{"formula": "NaRbSe", "sg": "F-43m, #216", "xc": "r2SCAN meta-GGA", "crystal density [g/cm3]": 2.890, "average nearest-neighbour interatomic distance [angstrom]": 3.270, "lattice constant a [angstrom]": 7.552, "average nearest-neighbor distance at the 4-coordinate Na site [angstrom]": 3.270}
{"formula": "CdHg2", "sg": "P6/mmm, #191", "xc": "rVV10", "mean atomic volume [Å^3/atom]": 25.8}
{"formula": "K2NbO6Ta", "sg": "P4/mmm, #123", "case": "at 15 GPa", "xc": "DFT (PBE)", "volumetric strain [%]": -6.787}
{"formula": "Al4TeSeS2", "case": "sheet", "xc": "HSE06@PBE", "calculated minimum vertical band gap [eV]": 2.300}
{"formula": "BaO6PbSnTi", "sg": "I-4, #82", "xc": "MACE-MPA-0+D3(BJ) (machine-learned potential)", "remark": "without LO-TO splitting", "highest optical phonon frequency at Γ [1/cm]": 722}
{"formula": "CdO3Si", "sg": "Pmn2_1, #31", "xc": "SevenNet-l3i5 (machine-learned potential)", "mean atomic volume [Å^3/atom]": 16.7, "experiment": "CdO3Si (P21/c): volume 12.62 Å³/atom (293 K, diffraction)"}
{"formula": "FeMnNi", "sg": "I4mm, #107", "case": "uniaxial strain ∥ [001]: +0.75%", "xc": "PET-OMat-S (machine-learned potential)", "remark": "not the ground state", "total energy per atom referenced to zero strain [meV/atom]": 0.214, "σ (uniaxial, tension positive) [GPa]": 0.931}
{"formula": "ordered SnS0.5Se0.5", "sg": "R-3m, #166", "xc": "PET-OMat-S (machine-learned potential)", "mean atomic volume [Å^3/atom]": 26.4}